Computed values

Cd₃Mg₂Se₂Te₃ in No. 44
functional: SevenNet-l3i5 (machine-learned potential)
remark: without LO-TO splitting
ω_max(Γ): 253 cm⁻¹

Sc2GeSe in P63/mmc
functional: MACE-MPA-0 (machine-learned potential)
remark: without LO-TO splitting
ω_max(Γ): 247 cm⁻¹

AuGaLaZn₂ in No. 107
functional: MACE-MPA-0 (machine-learned potential)
remark: without LO-TO splitting
ω_max(Γ): 172 cm⁻¹

Be5Zn in F-43m
functional: DFT-LDA
remark: without LO-TO splitting
ω_max(Γ): 900 cm⁻¹

CaMg₂Pt₂ in No. 139
functional: GGA-PBEsol
remark: without LO-TO splitting
ω_max(Γ): 328 cm⁻¹

H₂Rb₂SSe in No. 6
functional: GGA-PBEsol
remark: without LO-TO splitting
ω_max(Γ): 2559 cm⁻¹

C₃SiTiV in No. 156
functional: HSE
remark: without LO-TO splitting
ω_max(Γ): 808 cm⁻¹

w-boron nitride in No. 186, sheared by +0.75% between the [11-20] and [1-100] axes
functional: non-SCC DFTB (tight binding)
remark: without LO-TO splitting
ω_max(Γ): 963 cm⁻¹
measured: unstrained BN (hexagonal, P63/mmc): highest zone-centre phonon = 1370 cm⁻¹ (Lorentz oscillator parameters from literature infrared data)

GeHgIn₂Sr in No. 107, under biaxial strain of -1.6% in the (110) plane
functional: r²SCAN
remark: without LO-TO splitting
ω_max(Γ): 194 cm⁻¹

CrV₄ in No. 87
functional: HSE
remark: without LO-TO splitting
ω_max(Γ): 283 cm⁻¹

ordered Ta₀.₅Nb₀.₅N in No. 51
functional: PET-OMat-S (machine-learned potential)
remark: without LO-TO splitting
ω_max(Γ): 647 cm⁻¹

Cu₃Pt₂ in No. 166
functional: r²SCAN
remark: without LO-TO splitting
ω_max(Γ): 250 cm⁻¹